Simulation summary

ordered GaP0.5Sb0.5 [R3m, no. 160], (0001) in-plane biaxial strain of +2.4%
functional: GGA-PBEsol
remark: without LO-TO splitting
ω_max(Γ): 345 cm^-1

RbAuC2 [P4/mmm, no. 123], -4.5% axial strain along [001] at fixed cross-section
functional: GGA-PBEsol
remark: without LO-TO splitting
ω_max(Γ): 2174 cm^-1
lab value: unstrained RbAuC2 (P4/mmm): highest zone-centre phonon = 1991 cm⁻¹ (powder, Raman)

Ti5In [P-62m], -1% biaxial strain in the (0001) plane
functional: GGA-PBEsol
remark: without LO-TO splitting
ω_max(Γ): 261 cm^-1

SrCaNb2B8 [Immm]
functional: GGA-PBEsol
remark: without LO-TO splitting
ω_max(Γ): 794 cm^-1

AuAl4Si [P4/mmm, no. 123]
functional: PET-OMat-S (machine-learned potential)
remark: without LO-TO splitting
ω_max(Γ): 327 cm^-1

PbMg2ZnSeTe3 [Amm2, no. 38], cell parameters taken from HgMg2ZnSeTe3
functional: PET-MAD-S 1.6 (machine-learned potential)
remark: without LO-TO splitting
ω_max(Γ): 297 cm^-1

SrCaLi2P2 [P-3m1]
functional: GGA-PBEsol
remark: without LO-TO splitting
ω_max(Γ): 445 cm^-1

Li3Tl [Fm-3m, no. 225], pressure: 4.5 GPa
functional: HSE06
remark: without LO-TO splitting
ω_max(Γ): 400 cm^-1

SrPt2Ga3 [P6/mmm]
functional: GGA-PBEsol
remark: without LO-TO splitting
ω_max(Γ): 238 cm^-1

MgHg2S3 [Immm, no. 71]
functional: MACE-MPA-0 (machine-learned potential)
remark: without LO-TO splitting
ω_max(Γ): 231 cm^-1

CaMgZn2Al [I-4m2], +1.5% biaxial strain in the (001) plane
functional: GGA-PBEsol
remark: without LO-TO splitting
ω_max(Γ): 266 cm^-1

MgCdGe2As4 [I-4], at 2 GPa
functional: GGA-PBEsol
remark: without LO-TO splitting
ω_max(Γ): 306 cm^-1

H5NCl2 [Imm2, no. 44]
functional: PBEsol+D3(BJ)
remark: without LO-TO splitting
ω_max(Γ): 3187 cm^-1

γ-TiAl [P4/mmm, no. 123]
functional: r²SCAN
remark: without LO-TO splitting
ω_max(Γ): 314 cm^-1

K4CdBi2 [R-3m, no. 166]
functional: PET-OMAD-S (machine-learned potential)
remark: without LO-TO splitting
ω_max(Γ): 195 cm^-1

GaGeO3 [P-31m, no. 162]
functional: GGA-PBEsol
remark: without LO-TO splitting
ω_max(Γ): 717 cm^-1

CaAuZn2Pb [I4mm, no. 107]
functional: HSE12s
remark: without LO-TO splitting
ω_max(Γ): 143 cm^-1

BaSi2 [P6/mmm], -1% biaxial strain in the (11-20) plane
functional: r²SCAN
remark: without LO-TO splitting
ω_max(Γ): 424 cm^-1
lab value: BaSi2 (orthorhombic, Pnma): highest zone-centre phonon = 486 cm⁻¹ (film, Raman microscopy)

KGaSSe [C2/m]
functional: rVV10
remark: without LO-TO splitting
ω_max(Γ): 316 cm^-1

ordered Sn2.5Si0.5Pb2 [R3m, no. 160]
functional: MACE-MPA-0 (machine-learned potential)
remark: without LO-TO splitting
ω_max(Γ): 269 cm^-1

Ir4Ni2AlIn5 [I4/mmm, no. 139]
functional: HSEsol
remark: without LO-TO splitting
ω_max(Γ): 288 cm^-1

NiSi [Pmmn]
functional: r²SCAN
remark: without LO-TO splitting
ω_max(Γ): 364 cm^-1
lab value: NiSi (Pnma): highest zone-centre phonon = 398 cm⁻¹ (film, Raman scattering at room temperature)

LiIrBi2O6 [R3, no. 146]
functional: GGA-PBEsol
remark: without LO-TO splitting
ω_max(Γ): 623 cm^-1

LaTi2Ge4 [I4/mmm, no. 139]
functional: PET-OMat-S (machine-learned potential)
remark: without LO-TO splitting
ω_max(Γ): 268 cm^-1

SrBe2P2 [I4/mmm, no. 139]
functional: GGA-PBEsol
remark: without LO-TO splitting
ω_max(Γ): 579 cm^-1

ordered Sr0.5Ca0.5Br [R-3m, no. 166], +3% [1-100] uniaxial strain
functional: HSE06
remark: without LO-TO splitting
ω_max(Γ): 143 cm^-1

PtAl3 [R-3m]
functional: PET-OMat-S (machine-learned potential)
remark: without LO-TO splitting
ω_max(Γ): 351 cm^-1

Ca4TeSe3 [R-3m]
functional: GGA-PBEsol
remark: without LO-TO splitting
ω_max(Γ): 249 cm^-1

Sr2Ir2AlSi [P4mm, no. 99], under biaxial strain of -4.5% in the (001) plane, other dimensions fixed
functional: GGA-PBEsol
remark: without LO-TO splitting
ω_max(Γ): 397 cm^-1

Mo2Mn3Si [R-3m, no. 166], cell parameters taken from Nb2Mn3Si
functional: r²SCAN
remark: without LO-TO splitting
ω_max(Γ): 481 cm^-1

ordered BaSe0.5Te0.5 [P4/mmm, no. 123]
functional: r²SCAN
remark: without LO-TO splitting
ω_max(Γ): 120 cm^-1

In2GaAlP4 [Pmm2, no. 25]
functional: GGA-PBEsol
remark: without LO-TO splitting
ω_max(Γ): 422 cm^-1